Q: What does LDA give for MgCd5S6 (P31m, trigonal) (+3% uniaxial strain along [0001])?
A: The computed minimum direct band gap is 1.094 eV.

Task: estimate the HSE06 result for sodium ferrate (Cmcm, orthorhombic) (-1.6% biaxial strain in the (001) plane).
Answer: computed band-gap energy 2.86 eV

Q: What does PBEsol give for InGaNSb (P3m1, trigonal) (-2% biaxial strain in the (0001) plane)?
A: The density of states N(E) averaged over approximately EF ± 0.2 eV is 0.254 states/eV per atom and the mean in-plane normal stress in the tension-positive convention is -2.417 GPa.

Q: What does PBE give for Ru11Mo (Pmm2, orthorhombic) (+1% uniaxial strain along [100])?
A: The longest Ru–neighbour distance in the first coordination sphere is 2.759 Å and the ⟨ε⊥⟩ is -0.240 %.

Task: estimate the PBE+D3 result for seifertite (silica) (at 8 GPa).
Answer: computed band-gap energy 5.49 eV
In experiments on SiO2 (phase not stated) at ambient pressure, the band gap is 8.8 eV.

Q: What does PBE give for ordered PbS0.5Se0.5 (R-3m, rhombohedral)?
A: The ΔE relative to C2/m is -1.31 meV atom⁻¹.

Q: What does r2SCAN give for magnesium chloride (P4_2/mnm, tetragonal)?
A: The lowest zone-center optical phonon frequency (negative if imaginary) is 18.30 cm⁻¹ and the relative permittivity εr (electronic contribution, averaged over directions) is 2.862.

Q: What does PBE0@PBE give for InGaAl2N4 (P3m1, trigonal) (+3% uniaxial strain along [0001], other dimensions held)?
A: The computed minimum direct band gap is 2.650 eV.

Task: estimate the WC result for ZrSiC2 (R3m) (remark: without LO-TO splitting).
Answer: ω_max(Γ) 759 cm⁻¹

Q: What does rSCAN give for TaWCo6 (P-6m2, hexagonal)?
A: The density of states N(E) averaged over approximately EF ± 0.2 eV is 0.891 states/eV per atom.

Q: What does PBE give for an ultrathin sheet of chromium germanium telluride (-2.4% biaxial strain in its plane) (remark: doubtful: the k-mesh, or the interpolation on it, may be too coarse)?
A: The magnetic moment is 0.58 μB/atom.

Q: What does r2SCAN give for Ti6PtPd (P4/mmm, tetragonal)?
A: The density of states N(E) averaged over approximately EF ± 0.2 eV is 1.507 states/eV per atom.

Q: What does PBE give for Nb3CN2 (C2/m, monoclinic)?
A: The ΔHf is -0.88 eV/atom.

Q: What does PET-OMAD-S (machine-learned potential) give for simple cubic Bi (Pm-3m)?
A: The average volume per atom is 33.3 A^3/atom.
Experiment gives Bi (R-3m) a volume of 34.99 Å³/atom (4 K, diffraction).

Task: estimate the GW (G0W0 from PBE) result for PbSnSSe (Pm, monoclinic) (-3% biaxial strain in the (001) plane, other dimensions held).
Answer: computed band-gap energy 0.37 eV

Task: estimate the revPBE result for MgZnSSe (R3m, rhombohedral).
Answer: average volume per atom 19.1 A^3/atom

Q: What does r2SCAN give for InGaO3 (Cm, monoclinic) (+2% uniaxial strain along [010], other dimensions held)?
A: The CBM effective mass is 0.21 m₀.

Task: estimate the PBE result for strontium stannate (P4/mbm, tetragonal) (-2.25% biaxial strain in the (001) plane).
Answer: CBM effective mass 0.28 m₀

Q: What does PBEsol give for Si2ZrO6 (Immm, orthorhombic)?
A: The average volume per atom is 10.0 A^3/atom.

Q: What does PBE give for anatase titanium dioxide?
A: The average volume per atom is 11.7 A^3/atom.
In the lab, it shows a volume of 11.35 Å³/atom (298 K, diffraction).

Q: What does r2SCAN give for ordered Ta0.4Nb0.6C (C2/m, monoclinic)?
A: The computed band-gap energy is 0.00 eV.

Q: What does PBE give for W2Ru (P-3m1, trigonal)?
A: The average volume per atom is 15.5 A^3/atom.

Q: What does PBEsol give for MgZn2O3 (Cmc2_1, orthorhombic) (+1.5% biaxial strain in the (001) plane) (remark: doubtful: the differences between the cells may be largely numerical noise or rounding)?
A: The orientationally averaged effective hole mass (harmonic average) is 0.735 m₀.

Q: What does LAK give for AuAlTi2O6 (Pmm2, orthorhombic)?
A: The computed minimum direct band gap is 1.613 eV.

Q: What does PBEsol give for barium iron niobate (P4/mmm, tetragonal) (+0.75% biaxial strain in the (001) plane)?
A: The strain perpendicular to the (001) plane is -0.742 %.

Task: estimate the RPBE result for B4 magnesium oxide.
Answer: computed minimum direct band gap 3.186 eV
In the lab, MgO (Fm-3m) shows a band gap of 7.7 eV (approximate).

Q: What does PET-OMat-S+D3(BJ) (machine-learned potential) give for In2B3N4P (Imm2, orthorhombic)?
A: The bulk elastic modulus is 193 GPa.

Task: estimate the PBE+U result for Cu2VOF4 (Cmcm, orthorhombic).
Answer: average volume per atom 13.5 A^3/atom

Q: What does Stillinger-Weber (force field) give for HgCd3S2Te2 (P3m1)?
A: The C44 is 23.14 GPa.

Q: What does PBE0@PBE give for InGa3Al2P6 (P-4m2) (-2% biaxial strain in the (110) plane)?
A: The computed minimum direct band gap is 2.585 eV.

Q: What does PBE+D3(BJ) give for WMoS2Se2 (P-6m2, hexagonal) (remark: doubtful)?
A: The relative permittivity εr (electronic contribution, averaged over directions) is 13.32.

Task: estimate the SevenNet-l3i5 (machine-learned potential) result for Ge2HfZrO6 (P4/mmm, tetragonal).
Answer: average volume per atom 14.0 A^3/atom